r²SCAN predicts that orthorhombic ScTaB₄ [Immm, no. 71] has a computed band gap of 0.0 eV.
r²SCAN, intrinsic part, bands filled at 300 K gives monoclinic Y₄CuTe₈ [Pc, no. 7] a r²SCAN intrinsic SHC for a spin current polarized along its flow direction of 105 ħ/e S/cm and a spin Hall conductivity σSH from the r2SCAN meta-GGA of 54 ħ/e S/cm.
As measured, P2O5 (Pnma) has a volume of 11.50 Å³/atom (233 K, diffraction). r²SCAN+rVV10 predicts that o'-phosphorus(V) oxide [Pnma, no. 62] has a mean atomic volume of 11 Å3/atom.
the Boltzmann equation for a metal (r²SCAN, scaled by Ziman's formula, with PBEsol's spin-orbit correction) gives monoclinic Y₄ThN₅ [C2/m, no. 12] (spin-orbit: if heavy) a ρph(77 K) from Ziman's formula (r2SCAN, with any SOC correction) of 1.11 μΩ cm.
HSE predicts that trigonal praseodymium oxyselenide (Pr₂O₂Se) [P3̄m1, no. 164] (remark: 4f levels left out) has a computed band gap of 3.1 eV.
r²SCAN predicts that orthorhombic Sr₂TmNbO₆ [Imm2, no. 44] (gap: G0W0, wavelength: 193, thickness: 500) (remark: 4f levels left out) has a computed Kane parameter Ep for the transition across the lowest direct bandgap of 0.01 eV.
r²SCAN+rVV10 predicts that 1T-zirconium(IV) selenide has a shear modulus μ of 24 GPa and a Young's modulus of elasticity of 58 GPa.
r²SCAN+rVV10 predicts that monoclinic RbSr₂BiO₅(100) surface [P2₁/c, no. 14] has a surface formation energy of 0.7 J/m².